Computed values

Ti2C in R-3m by GFN1-xTB (tight binding) => average volume per atom 12.7 Å^3/atom
orthorhombic copper metasilicate in Pmn21, No. 31, at a pressure of 2 GPa by r²SCAN => DOS near EF (about ±0.2 eV) 0.295 states/eV per atom
orthorhombic Cs2 I2 Ni3 P2 in Fmm2, No. 42, biaxial ε∥ = +0.5%, (100) plane by PET-OMAD-S (machine-learned potential) => average volume per atom 28.6 Å^3/atom
rhombohedral Al2 Ca1 O6 Zr1 in R32, No. 155 by GGA-PBE => mass density 4.603 g/cm3, average distance from each atom to its closest neighbor 1.953 angstrom, a-axis length 5.258 angstrom, c-axis lattice parameter 12.71 angstrom, average distance from the Ca site to its 12 nearest neighbors 2.649 angstrom
orthorhombic Co1 Cr1 Cu1 O4 in Cmcm, No. 63 by r²SCAN => theoretical Eg sampled on the k-grid (possibly larger than the full-zone gap, set to 0 when less than 0.1 eV) 0.00 eV
rhombohedral Mg1 O6 Zn5 in R3, No. 146, biaxial ε∥ = +2%, (0001) plane by GGA-PBE => ε⊥ (normal to the (0001) plane) -1.986 %
hexagonal F1 H2 La1 in P6/mmm, No. 191 by WC => electron effective mass m* 1.73 mₑ
thortveitite-type magnesium pyroarsenate, biaxial ε∥ = +2%, (001) plane by GGA-PBE => d_max from Mg to its first coordination shell 2.272 angstrom, ε⊥ (normal to the (001) plane) -1.712 %
Fe3Co4Ni2Si3 in P-3m1, +2% biaxial strain in the (0001) plane by GGA-PBE => net spin moment 1.18 μB/atom
SnHg3Se2Te2 in C2/m by GGA-PBEsol => average distance from the Hg site to its 6 nearest neighbors 2.950 angstrom
hcp Ag in P63/mmc, -3% biaxial strain in the (0001) plane by revPBE+D3(BJ) => DOS near EF (about ±0.2 eV) 0.277 states/eV per atom, average Fermi velocity 13.67 10⁵ m/s, mean in-plane stress (negative in compression) -7.707 GPa
monoclinic HfO2 in P21/c, -1% biaxial strain in the (001) plane by GGA-PBEsol => hole effective mass mh* harmonically averaged over directions 2.574 mₑ
Mo1 S1 Se1, free-standing 2D crystal by GGA-PBE => average distance from each atom to its closest neighbor 2.472 angstrom, distance between the outermost atomic planes 3.334 angstrom, a-axis length 3.220 angstrom, average distance from the Mo site to its 6 nearest neighbors 2.499 angstrom
monoclinic ordered Sn0.25Ge0.75Se0.25Te0.75 in Cm, No. 8, (001)-plane biaxial strain: +2%, cell clamped out of plane by AM05 (remark: doubtful) => electron effective mass m* 0.22 mₑ
monoclinic Ag1 Ga1 La4 O8 in C2/m, No. 12 by GGA-PBEsol => average distance from the Ag site to its 4 nearest neighbors 2.259 angstrom
orthorhombic Nb1 O4 Ti1 in Pmn21, No. 31, cell parameters taken from NbWO4 by r²SCAN => average distance from each atom to its closest neighbor 1.964 angstrom, average distance from the Ti site to its 6 nearest neighbors 1.995 angstrom
hexagonal Se4 W1 Zr1 in P-6m2, No. 187 by GFN1-xTB (tight binding) (remark: without LO-TO splitting) => highest Γ-point phonon frequency 271 cm⁻¹
hexagonal tungsten mononitride in P-6m2, No. 187, cell parameters taken from TaN by GGA-PBE => bulk modulus B0 297 GPa [measured: unstrained WN (P-6m2): bulk modulus = 342 GPa (powder, hydrostatic volume compression)]
orthorhombic Fe10 Si2 Y1 in Immm, No. 71 by GGA-PBE => average volume per atom 12.6 Å^3/atom
monoclinic Hf1 Mo1 O5 in Pm, No. 6, ε_[100] = -3%, uniaxial by PET-OMAD-S+D3(BJ) (machine-learned potential) => average volume per atom 13.0 Å^3/atom
tetragonal ordered In0.4Ga0.4Al0.2N in I-4m2, No. 119 by PET-OMAD-S (machine-learned potential) => lowest ω_opt(Γ) (< 0 if imaginary) 84.24 cm⁻¹
monoclinic Nb2 Ni1 Pt1 Si2 in P21/m, No. 11 by SevenNet-l3i5 (machine-learned potential) => G_Hill 68.33 GPa, VRH Young's modulus 184.3 GPa
HfNb7C2N6 in Pmm2, -1.2% biaxial strain in the (100) plane by GGA-PBE => theoretical band gap 0.00 eV
orthorhombic Ta1 W2 in Fmmm, No. 69 by GGA-PBE => lowest ω_opt(Γ) (< 0 if imaginary) 116.0 cm⁻¹
hexagonal S1 Se1 Sn1 in P63mc, No. 186, biaxial ε∥ = -0.8%, (0001) plane by r2SCAN+D3(BJ) => theoretical direct band gap 1.209 eV
PbSnSTe in P4/mmm, at 2 GPa by revTPSS => average volume per atom 28.5 Å^3/atom
α-quartz GeO2 in P3221, +1% biaxial strain in the (0001) plane by HSE06@PBE => theoretical band gap 5.26 eV [measured: unstrained GeO2 (hexagonal, quartz type, P3121): band gap = 6.6 eV]
hexagonal Cr1 Nb1 Se2 in P-6m2, No. 187 by RPBE (remark: not the ground state) => DOS near EF (about ±0.2 eV) 0.381 states/eV per atom, average Fermi velocity 3.535 10⁵ m/s, spin polarisation near the Fermi level 36.76 %, maximum local spin moment 3.695 μ_B
hexagonal Al1 C2 Ta1 Ti2 in P63/mmc, No. 194, biaxial ε∥ = -2.4%, (0001) plane by PET-OMat-S (machine-learned potential) => E(ε) − E(0) 19.33 meV per atom, mean in-plane stress (negative in compression) -10.34 GPa
monoclinic ordered Ge1.5Si1.5N4 in C2, No. 5, biaxial ε∥ = +0.8%, (001) plane by GGA-PBEsol => theoretical band gap 2.84 eV
tetragonal Cd6 S3 Se2 Te1 in P4/mmm, No. 123, at a pressure of 6 GPa by PBE+D3(BJ) (remark: doubtful) => DOS near EF (about ±0.4 eV) 0.140 states/eV per atom
tetragonal ordered GeS0.5Se0.5 in P4/mmm, No. 123 by GGA-PBE => mass density 4.961 g/cm3, average distance from each atom to its closest neighbor 2.778 angstrom, a-axis length 3.929 angstrom, c-axis lattice parameter 5.558 angstrom, average distance from the Ge site to its 6 nearest neighbors 2.778 angstrom